Computed values

1. CdI2-type FeBr2, parallel (FM) spin order: HSE06 net spin moment 1.33 μB per atom [experimental value: FeBr2 (P-3m1): saturation moment per atom = 1.416 μB (in a saturating field, 4.2 K, magnetization above the metamagnetic transition at 3.15 T)]
2. Hf3 Pt1 in #223: r2SCAN theoretical bandgap energy 0.00 eV